DFT results

When Au2Cu2SnSb (R3m) is calculated with r2SCAN+SOC, the mean density of states in a window of roughly ±0.2 eV centred on EF is 0.339 states/eV per atom.
We ran HISS+SOC on La2SSeH2 (P-3m1) (on the lattice of Y2SSeH2) and found that its calculated direct band gap is 3.469 eV.
We ran DFT-LDA on Ga2Se2Te (R-3m) (fixed Sb2Se2Te cell) (remark: without LO-TO splitting) and found that its highest Γ-point phonon frequency is 186 cm^-1.
When SrCaZnN2 (I4mm) is calculated with SevenNet-l3i5 (machine-learned potential) (remark: without LO-TO splitting), the highest Γ-point phonon frequency is 679 cm^-1.
When hexagonal zinc telluride (P63mc) ((10-10)-plane biaxial strain: +0.75%) is calculated with optB88-vdW, the total energy per atom referenced to zero strain is 1.215 meV per atom and the mean in-plane normal stress in the tension-positive convention is 0.595 GPa.
We ran DFT (r2SCAN) on HfRuIrAl (F-43m) and found that its lowest optical phonon frequency at Γ (imaginary shown as negative) is 175.9 cm^-1.
In experiments on Cd0.5Zn0.5S0.5Se0.5 (wurtzite, P63mc), the band gap is 2.43 eV (film, 300 K, optical transmission). We ran hybrid DFT (HSE06) on CdZnSSe (R3m) (uniaxially strained by -4.5% along [0001], zero transverse strain) and found that its calculated electronic band gap is 1.86 eV.
We ran hybrid DFT (HSE06) on WMo2STe4Se (Cm) (remark: doubtful: it includes the strain energy of another functional's geometry) and found that its formation energy referenced to the Cm phases of WMo2SSe5 and WMo2STe5 is 5.012 meV per atom.